First-principles data

compound & space group & case & functional & remark & result & lab value \\
\hline
monoclinic Cu2GeS3 & Cc & +0.75% biaxial strain parallel to (001) & r2SCAN+D3(BJ)-ATM & - & computed smallest direct gap 0.441 eV & unstrained Cu2GeS3 (Cc): band gap = 1.59 eV (exciton photoluminescence) \\
Tl2CdPbBr6 & R3 & - & DFT (LDA) & - & computed smallest direct gap 2.350 eV & - \\
kesterite Ag2ZnSiS4 & - & [110] axis strained uniaxially by +1.6% & HISS & - & computed smallest direct gap 3.590 eV; E_strained − E_unstrained 1.052 meV per atom; uniaxial stress (tension positive) 0.999 GPa & unstrained Ag2ZnSiS4 (Pc): optical gap = 3.28 eV (at an unstated temperature, by diffuse reflectance spectroscopy) \\
LiNbO3-type LiTaO3 & - & - & DFT-HSE06 & - & computed smallest direct gap 5.447 eV & smallest direct gap = 4.9 eV (298 K) \\
rubidium vanadium oxide (Rb3VO4) & I-42m & - & r2SCANh & - & computed smallest direct gap 4.646 eV & - \\
mercury indium selenide (HgIn2Se2) & R-3m & - & DFT-HSE06 & - & computed smallest direct gap 1.705 eV & - \\
ZnTiTeO6 & P312 & - & DFT-r2SCAN & - & computed smallest direct gap 2.773 eV & - \\
GaAlB2N4 & R3m & under an applied pressure of 3 GPa & AM05 & - & computed smallest direct gap 3.782 eV & - \\
Rb2PdAsP & P21/m & +1.2% biaxial strain in the (001) plane & DD-RSH-CAM & - & computed smallest direct gap 2.344 eV & - \\
Al3N2P & I-4m2 & - & DFT-HSE06 & - & computed smallest direct gap 1.452 eV & - \\
SbNO & Cc & - & DFT-HSE06 & - & computed smallest direct gap 3.127 eV & - \\
cesium zinc gallium fluoride (CsZnGaF6) & P312 & - & DSH & - & computed smallest direct gap 11.98 eV & - \\
RaMgPH & P3m1 & +1% biaxial strain parallel to (0001) & AK13 & - & computed smallest direct gap 3.344 eV & - \\
YGaF6 & R-3 & - & RS-DDH+SOC & - & computed smallest direct gap 12.35 eV & - \\
NaScBi2O6 & R3 & +3% biaxial strain in the (0001) plane & DFT-r2SCAN & - & computed smallest direct gap 0.888 eV & - \\
zinc phosphide (ZnP2) & I4122 & - & GW (G0W0@PBEsol) & - & computed smallest direct gap 2.538 eV & ZnP2 (P43212): smallest direct gap = 2.46 eV (at an unstated temperature) \\
MgZrO3 & Imma & - & DFT-HSE06 & - & computed smallest direct gap 4.785 eV & - \\
In4GaP4Sb & Imm2 & - & DFT-PBEsol & doubtful: the gap is so narrow that the bands may be crossed or inverted & computed smallest direct gap 0.040 eV & - \\
scandium gallium nitride (Sc2GaN3) & P2/m & in the Sc2AlN3 lattice & optPBE-vdW & - & computed smallest direct gap 0.684 eV & - \\
Ba2La2Ag2SeS5 & Cm & - & DFT-PBEsol & - & computed smallest direct gap 1.144 eV & - \\
Ge2Sn4Se5Te & P3m1 & -1% biaxial strain parallel to (11-20) & DFT-HSE06 & - & computed smallest direct gap 0.443 eV & - \\
S & P3221 & - & HSE06+D3 & - & computed smallest direct gap 3.636 eV & - \\
cadmium mercury zinc sulfide (CdHgZnS3) & Cm & - & DD-r2SCANH & - & computed smallest direct gap 2.005 eV & - \\
half-Heusler TiPtGe & - & - & DSH & - & computed smallest direct gap 2.450 eV & - \\
K4Na2PSb & P-6m2 & - & DFT-HSE06 & - & computed smallest direct gap 0.806 eV & - \\
Cs2NaRhF6 & Fm-3m & - & MN15-L & - & computed smallest direct gap 2.776 eV & - \\
indium tantalum oxide (InTaO4) & Cmmm & +3% biaxial strain parallel to (001) & DD-RSH-CAM & - & computed smallest direct gap 4.864 eV & - \\
wurtzite BAs & P63mc & - & DFT-PBEsol & - & computed smallest direct gap 2.129 eV & BAs (F-43m): smallest direct gap = 4.12 eV (298 K, ellipsometry) \\
magnesium chromium oxide (MgCrO4) & P21/c & in the MgMoO4 lattice & DFT-HSE06 & - & computed smallest direct gap 4.319 eV & - \\
Ga2AlBN4 & P-42m & -0.75% biaxial strain in the (001) plane & DFT-HSE06 & - & computed smallest direct gap 4.314 eV & - \\
Li9NSe3 & Pm-3m & - & DSH & - & computed smallest direct gap 3.903 eV & - \\
indium gallium aluminum phosphide (In2GaAlP4) & Cm & - & DFT-HSE06 & - & computed smallest direct gap 1.948 eV & - \\